Computed values

PBE+D3 gives palmierite-type barium orthovanadate (remark: without LO-TO splitting) a top zone-centre optical mode of 850 cm^-1.
MS2 gives ZrSeS (P3m1) an E_form of -1.56 eV atom⁻¹.
hybrid DFT (HSE06) gives Eu3In2P4 (Pnnm) a lattice constant a of 6.839 angstrom, a lattice parameter b of 16.090 angstrom and a length of lattice vector c of 4.274 angstrom. Experiment gives it a = 6.699, b = 16.097, c = 4.271 Å (90 K, diffraction, on the paper's own axes).
revPBE predicts that CdEuGeS4 (Ama2) has an E_form of -0.92 eV atom⁻¹.